Computed values

Task: estimate the GFN1-xTB (tight binding) result for a two-dimensional crystal of WS<sub>2</sub> (ε<sub>biax</sub> = +1.5% in plane).
Answer: calculated band gap 1.81 eV

Task: estimate the PET-OMat-S (machine-learned potential) result for Na<sub>4</sub>H<sub>3</sub>F (space group Pm-3m, #221) (+0.5% [110] uniaxial strain).
Answer: E<sub>strained</sub> − E<sub>unstrained</sub> 0.057 meV/atom and uniaxial stress (tension positive) 0.263 GPa

Q: What does DFT-PBE give for K<sub>2</sub>BrI (space group P4/mmm, #123) (strained +2.25% in shear between [100] and [001])?
A: The E<sub>strained</sub> − E<sub>unstrained</sub> is 0.091 meV/atom and the shearing stress (τ) is 0.035 GPa.

Task: estimate the DFT-PBE result for SrSiN<sub>2</sub> (space group P4/nmm, #129).
Answer: calculated band gap 0.00 eV
When SrSiN2 (P21/c) is measured, the band gap is 4.2 eV (powder, diffuse reflectance).